Calculated properties

FeSCl in C2/m by rev-vdW-DF2+SOC -> density of states within about 0.2 eV of the Fermi energy 0.486 states/eV per atom, largest atomic spin magnetic moment 1.041 μB, largest absolute orbital contribution to an atom's magnetic moment 0.031 μB
Y2Ti6N in P-3m1, at 4.5 GPa by r²SCAN -> density of states within about 0.2 eV of the Fermi energy 0.936 states/eV per atom
CoMn2N in P-6m2, on the lattice of Mn2IrN by r²SCAN+rVV10 -> density of states within about 0.2 eV of the Fermi energy 0.591 states/eV per atom, mean magnitude of the group velocity on the Fermi surface 2.038 10⁵ m/s, near-EF spin polarization -51.90 %, largest atomic spin magnetic moment 2.816 μB
PdTa4 in I4/m, at 7.5 GPa by r²SCAN+SOC -> density of states within about 0.2 eV of the Fermi energy 0.830 states/eV per atom
NiAu5In4 in C2/m by r²SCAN -> density of states within about 0.2 eV of the Fermi energy 0.406 states/eV per atom
Ru2Ga2Ge in P-3m1 by r²SCAN -> density of states within about 0.2 eV of the Fermi energy 0.477 states/eV per atom
TaZrSe4 in C2/m by rMGGAC -> density of states within about 0.2 eV of the Fermi energy 0.368 states/eV per atom
AlCu6Ni in P4/mmm by GGA-PBEsol -> density of states within about 0.2 eV of the Fermi energy 0.418 states/eV per atom, G_VRH 63.17 GPa, VRH Young's modulus 168.3 GPa, elastic modulus C11 210.9 GPa, elastic modulus C12 145.4 GPa, elastic modulus C13 146.3 GPa
Pb2SnHgTe4 in Cmmm by TM -> density of states within about 0.2 eV of the Fermi energy 0.264 states/eV per atom
Ni2Ru3Mo in Amm2, -1% uniaxial strain along [100] by HSE (remark: doubtful: the k-mesh, or the interpolation on it, may be too coarse) -> density of states within about 0.2 eV of the Fermi energy 0.709 states/eV per atom
Ga4N2PAs in Cm, +2.25% shear strain between [010] and [100] by r²SCAN -> density of states within about 0.2 eV of the Fermi energy 0.086 states/eV per atom, elastic strain energy 1.423 meV atom⁻¹, shear stress σs 1.238 GPa
Heusler InPd2Mn by r²SCAN -> density of states within about 0.2 eV of the Fermi energy 0.407 states/eV per atom, mean magnitude of the group velocity on the Fermi surface 8.612 10⁵ m/s, near-EF spin polarization -17.06 %, largest atomic spin magnetic moment 4.304 μB, orbital magnetic moment of the most magnetic element 0.007 μB; vs observed: ordered moment = 4.3 μB (for Mn, by neutron diffraction)
PbCuNd in P6_3/mmc by LDA+U (remark: not the ground state) -> density of states within about 0.2 eV of the Fermi energy 0.338 states/eV per atom, near-EF spin polarization 13.62 %, largest atomic spin magnetic moment 3.055 μB
Au4B in R-3m by GGA-PBEsol -> density of states within about 0.2 eV of the Fermi energy 0.338 states/eV per atom
MnGa2Al6 in P-62m, +2% uniaxial strain along [0001], other dimensions held by r²SCAN+rVV10 (remark: doubtful) -> density of states within about 0.2 eV of the Fermi energy 0.330 states/eV per atom
Ru7ScZr in Cm by GGA-PBEsol -> density of states within about 0.2 eV of the Fermi energy 1.046 states/eV per atom
LiS in Fm-3m by BEEF-vdW -> density of states within about 0.2 eV of the Fermi energy 1.008 states/eV per atom, mean magnitude of the group velocity on the Fermi surface 3.995 10⁵ m/s, energy difference ΔE with respect to the P63/mmc phase 412.9 meV atom⁻¹
PtRuP in F-43m by HSE -> density of states within about 0.2 eV of the Fermi energy 0.257 states/eV per atom, mean magnitude of the group velocity on the Fermi surface 11.11 10⁵ m/s
Mo5Al2 in R-3m, on the lattice of Fe5Al2 by GGA-PBEsol -> density of states within about 0.2 eV of the Fermi energy 0.490 states/eV per atom
ZnAuPt2Ba4 in P-6m2, +1.6% biaxial strain in the (11-20) plane by r²SCAN+SOC -> density of states within about 0.2 eV of the Fermi energy 0.704 states/eV per atom
YB6 in Pm-3m, +2% biaxial strain in the (110) plane, other dimensions held by GGA-PBEsol -> density of states within about 0.2 eV of the Fermi energy 0.126 states/eV per atom, elastic strain energy 9.327 meV atom⁻¹, mean in-plane stress σ∥ (positive = tensile) 7.513 GPa
AgAu2Pb in Cmc21, -2.25% biaxial strain in the (100) plane by HSE -> density of states within about 0.2 eV of the Fermi energy 0.277 states/eV per atom, elastic strain energy 2.006 meV atom⁻¹, mean in-plane stress σ∥ (positive = tensile) -1.088 GPa
Co4PbSrC4 in I422 by GGA-PBEsol -> density of states within about 0.2 eV of the Fermi energy 0.535 states/eV per atom
PbGaPt2Ca in P4/nmm, -2.4% biaxial strain in the (001) plane by v2-sregTM -> density of states within about 0.2 eV of the Fermi energy 0.467 states/eV per atom
B2 AlFe, -2% uniaxial strain along [110] by HISS (remark: doubtful: the cells may be in different spin or electronic states, so their differences needn't come from the stated change) -> density of states within about 0.2 eV of the Fermi energy 0.128 states/eV per atom, near-EF spin polarization 2.14 %, largest atomic spin magnetic moment 0.949 μB; vs observed: unstrained AlFe (Pm-3m): ordered moment = 0 μB (for Fe)
Hg2CuTi-type CoMn2Ge, -1.5% biaxial strain in the (001) plane by WC -> density of states within about 0.2 eV of the Fermi energy 0.793 states/eV per atom, mean magnitude of the group velocity on the Fermi surface 1.246 10⁵ m/s, near-EF spin polarization 96.78 %, largest atomic spin magnetic moment 2.524 μB
W4C3 in R-3m, on the lattice of V4C3 by HSE12+SOC -> density of states within about 0.2 eV of the Fermi energy 0.298 states/eV per atom
AsTe in Fm-3m, +1% uniaxial strain along [001] by DFT-LDA -> density of states within about 0.2 eV of the Fermi energy 0.502 states/eV per atom, mean magnitude of the group velocity on the Fermi surface 15.68 10⁵ m/s, elastic strain energy 1.146 meV atom⁻¹, σ (uniaxial, tension positive) 1.547 GPa
TiSc2N3 in P-3m1 by LAK -> density of states within about 0.2 eV of the Fermi energy 0.222 states/eV per atom
IrMnMoGe in F-43m, -2% uniaxial strain along [001] by r²SCAN (remark: doubtful) -> density of states within about 0.2 eV of the Fermi energy 0.312 states/eV per atom, mean magnitude of the group velocity on the Fermi surface 3.216 10⁵ m/s, near-EF spin polarization 79.51 %, largest atomic spin magnetic moment 3.243 μB, orbital magnetic moment of the most magnetic element 0.050 μB, elastic strain energy 3.880 meV atom⁻¹
Ta5WFe4 in P4/mmm, at 3 GPa by HISS -> density of states within about 0.2 eV of the Fermi energy 0.395 states/eV per atom, near-EF spin polarization 37.17 %, largest atomic spin magnetic moment 2.396 μB
WTaSi2C4 in P3m1 by r²SCAN-L -> density of states within about 0.2 eV of the Fermi energy 0.301 states/eV per atom